Computed values

1. antifluorite magnesium stannide: DFT-PBE isotropic aggregate V_P 4.645 km/s, speed of sound (shear waves, polycrystal) 2.728 km/s, θ_D^el 302.0 K; vs experiment: Debye temperature 340 K (from elastic constants, from measured elastic constants)
2. H2Li2OS (space group Pm, No. 6): vdW-DF-cx (remark: doubtful) hole conductivity effective mass (directional harmonic mean) 0.807 m₀
3. C3Ge3HfSi5 (space group P3m1, No. 156): DFT-r2SCAN electronic DOS in a window of about ±0.4 eV centered on the Fermi energy 0.268 states/eV per atom
4. Hg2SSe (space group P3m1, No. 156), uniaxial strain ∥ [0001]: +1.5%, transverse dimensions constant: DFT-PBE mean distance to the closest neighbouring atom 2.642 Å, shortest Hg–X distance (X in the first shell) 2.616 Å, distance from Hg to its farthest first-shell neighbor 2.738 Å
5. I6PbSn (space group R3, No. 146), shear strain of +2.25% between the [1-100] and [0001] directions: PBE0@PBE (remark: doubtful: the k-points may have missed a band edge, or a crossing of bands) calculated minimum direct band gap 1.909 eV
6. C2GePb3 (space group I-4m2, No. 119): DFT (LDA) average volume per atom 20.4 Å³/atom
7. HfO8TiZr2 (space group P-42m, No. 111), +1.5% (001) biaxial strain, out-of-plane dimension fixed: DFT-PBE calculated minimum direct band gap 3.300 eV
8. NiO3Sc (space group R3, No. 146): revTPSS (remark: doubtful: the cells may be in different spin or electronic states, so their differences needn't come from the stated change) largest atomic spin magnetic moment 1.051 μ_B
9. 1T-SnSe2 (space group P-3m1), +1.5% biaxial strain in the (0001) plane: rev-vdW-DF2 (remark: without LO-TO splitting) highest Γ-point phonon frequency 220 cm-1
10. Sb2Se3, sheet: DFT-HSE06 calculated band-gap energy 0.99 eV
11. tantalum nitride (space group P63mc, No. 186): DFT-r2SCAN electronic DOS in a window of about ±0.2 eV centered on the Fermi energy 0.177 states/eV per atom, average band velocity magnitude at E_F 2.792 10⁵ m/s, arithmetic mean of the Voigt and Reuss shear moduli 78.92 GPa, modulus of elasticity (Hill average) 215.2 GPa, elastic stiffness c11 345.6 GPa, elastic stiffness c12 172.9 GPa; vs experiment: TaN (hexagonal): Young's modulus 590 GPa
12. AsIn2P (space group P-4m2, No. 115), uniaxial [001] strain of -1%: DFT-PBEsol strain energy 0.461 meV atom⁻¹, uniaxial stress σ (positive in tension) -0.503 GPa